Calculated properties

the Zr-Au-Ga compound ZrAu₂Ga (Fm3̄m, No. 225) (using the ZrCu₂Ga cell parameters) was studied in r²SCAN (remark: doubtful), where its Fermi-surface average of vF equals 8.264 10⁵ m/s.

Within r²SCAN, the Ba-Zn-In compound BaZnIn₃ (I4mm, No. 107) is found to have a formation energy per atom of -0.48 eV atom⁻¹.

Within HSEsol, BaMgAl (I4/mmm) is found to have a theoretical electronic band gap of 0.00 eV.

Within GGA-PBEsol, ZrRu2In (Fm-3m) is found to have an elastic tensor component C44 of 91.66 GPa, an unscreened plasma energy averaged over polarisation directions of 4.225 eV, a direction-averaged ρλ of 9.793 10⁻¹⁶ Ω m², a Poisson's ratio (Voigt–Reuss–Hill average) of 0.324, an isotropic aggregate VP of 5.392 km/s and a vt (polycrystal) of 2.749 km/s.

KRbAuBr₃F (Pm, No. 6) was studied in r²SCAN, where its near-Fermi-level density of states (DOS, window half-width ≈ 0.2 eV) equals 0.433 states/eV per atom.

Within PET-MAD-S 1.6+D3(BJ) (machine-learned potential), BaAl₂Te₄ (barium aluminum telluride) (Cccm, No. 66) is found to have a minimum optical phonon frequency ω_min at the Γ point (imaginary modes negative) of 29.66 1/cm, a lattice thermal conductivity (κxx + κyy + κzz)/3 at 300 K of 1.699 W/m·K and a mean κ_lat of the monoisotopic crystal at T = 300 K of 1.717 W/m·K.

the V-W compound V₂W₃ (R3̄m, No. 166) was studied in MACE-MPA-0 (machine-learned potential) (remark: without LO-TO splitting), where its highest-frequency Γ mode without LO–TO splitting equals 268 1/cm.

Within r²SCAN, In2S2Te (I41md) is found to have an electron effective mass m* of 0.25 m0.

Within r²SCAN, anhydrite (CaSO4) (Cmcm) (+0.8% uniaxial strain along [100]) is found to have a volume of 12.8 A^3/atom. As measured, unstrained CaSO4 (Cmcm) has a volume of 12.71 Å³/atom (diffraction).

Sb₂Te₃ (P3̄m1, No. 164) was studied in HSE06+D3, where its volume equals 33.1 A^3/atom. In the lab, Sb2Te3 (R-3m) shows a volume of 31.97 Å³/atom (302 K, diffraction).

WAlN₂ (tungsten aluminum nitride) (P3m1, No. 156) was studied in GGA-PBEsol, where its minimum optical phonon frequency ω_min at the Γ point (imaginary modes negative) equals 172.6 1/cm.

Within r²SCAN, CuPtF₆ (copper platinum fluoride) (R3̄, No. 148) (ε_[0001] = -1%, uniaxial) is found to have a volume of 12.1 A^3/atom. Measurements on unstrained CuPtF6 (P-1) find a volume of 12.28 Å³/atom (diffraction).

ZnAlAsTe (R3m, No. 160) was studied in GGA-PBEsol, where its formation energy per atom equals -0.38 eV atom⁻¹.

Be₂CdZnS₄ (beryllium cadmium zinc sulfide) (P3m1, No. 156) was studied in r²SCAN, where its total (electronic + ionic) dielectric constant equals 8.4.

Within HSE, Zr₃SeS₂ (R32, No. 155) is found to have a formation energy per atom of -1.75 eV atom⁻¹.

TiAgB (titanium silver boride) (Cmcm, No. 63) (-1.2% biaxial strain parallel to (100)) was studied in MACE-MPA-0 (machine-learned potential), where its minimum optical phonon frequency ω_min at the Γ point (imaginary modes negative) equals 110.5 1/cm.